Computed values

Task: estimate the hybrid DFT (HSE06) result for Y3Tl in Pm-3m.
Answer: elastic constant C44 23.50 GPa, Voigt-Reuss-Hill Poisson ratio ν_VRH 0.299, vL (polycrystal) 3.357 km/s, polycrystalline shear wave velocity 1.797 km/s and elastic Debye temperature θD 194.4 K

Experiment gives GdNbO4 (C2/c) an optical gap of 4.93 eV (from a fit that allows for excitons, at an unstated temperature, by diffuse reflectance, on a powder).
Q: What does DFT (r2SCAN) give for scheelite GdNbO4 (biaxially strained by +2.4% in the (001) plane, cell otherwise fixed)?
A: The calculated energy band gap is 4.30 eV.